Calculations on KAlSiO4 (space group I-4, #82) (biaxially strained by -0.5% in the (001) plane) with r2SCAN0 yield a computed minimum direct energy gap of 7.475 eV and a median optical transition energy of 16.19 eV.

With DFT (PBEsol), we obtain for Hg2Cd6S7Se (space group P3m1) a computed minimum direct energy gap of 0.274 eV.

With HSE06+D3, we obtain for ZnAs2Te (space group R3m, #160) (+1% biaxial strain parallel to (0001), zero out-of-plane strain) a computed minimum direct energy gap of 1.105 eV, a directional harmonic mean hole mass ⟨1/m_h*⟩⁻¹ of 0.267 mₑ, an elastic strain energy of 1.910 meV/atom and a mean in-plane stress σ_∥ (positive = tensile) of 1.305 GPa.

Calculations on PbCdSeTe (space group P2/m, #10) with r2SCANh yield a computed minimum direct energy gap of 0.674 eV.

With hybrid DFT (HSE06), we obtain for strontium molybdenum oxide (Sr2MoO5) (space group C2, #5) a computed minimum direct energy gap of 4.491 eV.

With HSE06+D3, we obtain for C6H7NTe3 (space group P2_1/m, #11) a computed minimum direct energy gap of 0.913 eV.

With hybrid DFT (HSE06), we obtain for MgC2 (magnesium dicarbide) (space group P4_2/mnm, #136) a computed minimum direct energy gap of 4.017 eV.

With DFT (PBEsol), we obtain for Zn5HgSSe5 (space group R3, #146) (using the Cd5HgSSe5 cell parameters) a computed minimum direct energy gap of 0.258 eV.

With hybrid DFT (HSE06), we obtain for AgNbO3 (space group C2/m) a computed minimum direct energy gap of 3.605 eV and a median optical transition energy of 8.280 eV. Measurements on AgNbO3 (Pbcm) find a band gap of 2.8 eV (polycrystal, UV-vis absorption).

Calculations on potassium silver oxide (KAgO2) (space group Cmcm, #63) with CAM-B3LYP yield a computed minimum direct energy gap of 6.285 eV.

Calculations on ordered SnS0.4Se0.4Te0.2 (space group R3m, #160) with GAM (remark: doubtful: it relaxed to a cell whose proportions differ from the given one's by over 8%) yield a computed minimum direct energy gap of 0.828 eV.

With hybrid DFT (HSE06), we obtain for ordered HgS0.5Te0.5 (space group Pmc2_1, #26) (using the Pb2STe cell parameters) a computed minimum direct energy gap of 0.491 eV.

With hybrid DFT (HSE06), we obtain for Cd3GeS3Te (space group Amm2, #38) a computed minimum direct energy gap of 2.073 eV and a median optical transition energy of 4.943 eV.

With hybrid DFT (HSE06), we obtain for Ti3Ni3Ge2Si (space group Imm2, #44) a computed minimum direct energy gap of 1.119 eV.

Calculations on ZnCu2GeSe4 (space group I-4, #82) with hybrid DFT (HSE06) yield a computed minimum direct energy gap of 1.236 eV and a median optical transition energy of 5.496 eV. In the lab, it shows a band gap of 1.38 eV (powder, diffuse reflectance).

With DFT (PBEsol), we obtain for MgZrO3 (magnesium zirconium trioxide) (space group R-3, #148) a computed minimum direct energy gap of 4.599 eV.

Calculations on C10H12N2 (space group P2_1/c, #14) with non-SCC DFTB+LJ (tight binding) yield a computed minimum direct energy gap of 5.679 eV.

With HSE06+D3(BJ), we obtain for C5H4N2O3S2 (space group P-1, #2) a computed minimum direct energy gap of 3.308 eV.

Calculations on RbSbSeTe (space group R3m, #160) (using the KSbSeTe cell parameters) with DFT (LDA) yield a computed minimum direct energy gap of 1.321 eV.

Calculations on ordered AgIn0.5Ga0.5S2 (space group I-42m, #121) with hybrid DFT (HSE06) yield a computed minimum direct energy gap of 1.578 eV.

With HISS, we obtain for Sr2AsF (space group R-3m, #166) a computed minimum direct energy gap of 2.077 eV.

Calculations on lead tin telluride (PbSnTe2) (space group Amm2, #38) with HSE06@PBE yield a computed minimum direct energy gap of 1.045 eV.

Calculations on Ge4SF6 (space group R3, #146) with rev-vdW-DF2 yield a computed minimum direct energy gap of 3.134 eV.

With DFT (LDA), we obtain for GaAl3N4 (space group P-43m) a computed minimum direct energy gap of 3.403 eV. Experimentally, GaAl3N4 (alloy, P63mc) has a band gap of 5.2 eV (film, doped, 295 K, photoluminescence).